Calculated properties

SnZrLi8O8 [No. 38] was studied in DFT-HSE06, where its theoretical band gap equals 5.04 eV.
LiCd2InTe4 [I-42m] was studied in DFT-HSE06, where its theoretical band gap equals 2.00 eV.
Within DFT-HSE06, wurtzite zinc polonide ((0001) in-plane biaxial strain of +3%) is found to have a theoretical band gap of 0.26 eV.
Within r2SCANh, B2S2O9 [C2] (+1.5% biaxial strain in the (001) plane) is found to have a theoretical band gap of 8.82 eV.
Within GW (G0W0@r2SCAN), Bi2Te3 (bismuth telluride) [No. 5] is found to have a theoretical band gap of 0.85 eV. Experimentally, Bi2Te3 (phase not stated) has a band gap of 0.15 eV (approximate value).
oP10-iron tetraboride (uniaxial strain ∥ [010]: +2%) was studied in DFT-r2SCAN, where its theoretical band gap equals 0.00 eV. Measurements on unstrained FeB4 (Pnnm) find a band gap of 0 eV (a metal, no gap).
PbH3Br [No. 36] (at a pressure of 7.5 GPa) was studied in DD-r2SCANH, where its theoretical band gap equals 4.30 eV.
Within PBEsol+DMFT, GaCo2Ir2Cr2Si [No. 115] is found to have a theoretical band gap of 0.00 eV.
Within WC, Cu7Ag2 [P-31m] (+1.5% shear strain between [0001] and [1-100]) is found to have a theoretical band gap of 0.00 eV.
Cu2LuAs2 [No. 164] was studied in DFT-r2SCAN, where its theoretical band gap equals 0.00 eV.
Within DFT-PBEsol, CoGaF6 [No. 148] (at a pressure of 2.5 GPa) is found to have a theoretical band gap of 0.00 eV.
Within GW (G0W0@HSE06), SnGe11Si2 [No. 160] (at a pressure of 4 GPa) (remark: doubtful) is found to have a theoretical band gap of 0.52 eV.
Within DFT-PBEsol, Ag2GeS2Te [Cmc21] (on the lattice of Ag2SnS2Te) is found to have a theoretical band gap of 0.20 eV.
Within PBEsol+DMFT, NiSrGe3 [No. 107] is found to have a theoretical band gap of 0.00 eV.
CdMgSTe [I-4m2] (at 4 GPa) was studied in PBEsol+D3(BJ), where its theoretical band gap equals 0.00 eV.
Within DFT-PBEsol, Pb5CoGd [No. 123] (in the unit cell of GdCoIn5) is found to have a theoretical band gap of 0.00 eV.
wurtzite magnesium telluride [No. 186] was studied in PBE0, where its theoretical band gap equals 3.95 eV. Measurements on MgTe (P63mc) find a band gap of 3.49 eV (β, wurtzite, direct).
Within HSE12s, PtSnHfSe6 [No. 156] is found to have a theoretical band gap of 0.60 eV.
L12 PtNi3 [Pm-3m] (no spin) was studied in vdW-DF-cx, where its theoretical band gap equals 0.00 eV.
V2Mo2S3Te5 [No. 156] was studied in DFT-HSE06, where its theoretical band gap equals 0.00 eV.
Within DFT-HSE06, In2LiAgTe4 [No. 1] is found to have a theoretical band gap of 0.59 eV.
C6H6Cl2N2O [No. 2] was studied in r2SCAN+D3(BJ)-ATM, where its theoretical band gap equals 3.25 eV.
CoPtAgAl3 [I4/mmm] (on the lattice of CoNiAgAl3) was studied in DFT-HSE06, where its theoretical band gap equals 0.00 eV.
Within DFT-HSE06, MgHg3S2Se2 [No. 35] is found to have a theoretical band gap of 0.99 eV.
TiAlO3 [Pnma] was studied in SCAN (remark: doubtful: so small a gap may close between the k-points), where its theoretical band gap equals 0.03 eV.
Pt2Co3Fe3 [No. 25] was studied in DFT-HSE06, where its theoretical band gap equals 0.00 eV.
Bi2Ba3N7 [No. 139] (in the unit cell of Ba3Bi2O7) was studied in DFT-PBEsol, where its theoretical band gap equals 0.00 eV.
Na2CO3 [P63/mmc] (-1.5% biaxial strain in the (0001) plane, other dimensions held) was studied in DFT-r2SCAN, where its theoretical band gap equals 4.03 eV.
Pb2SnSiP4 [I-4] was studied in DFT-HSE06, where its theoretical band gap equals 0.42 eV.
FeSn2 (iron distannide) [No. 70] (FM state) was studied in DFT-HSE06, where its theoretical band gap equals 0.00 eV.
BiK3As6Se12 [No. 147] was studied in TM, where its theoretical band gap equals 1.60 eV.
Within r2SCAN+rVV10, Pt6Ti2HfMg3 [No. 65] is found to have a theoretical band gap of 0.00 eV.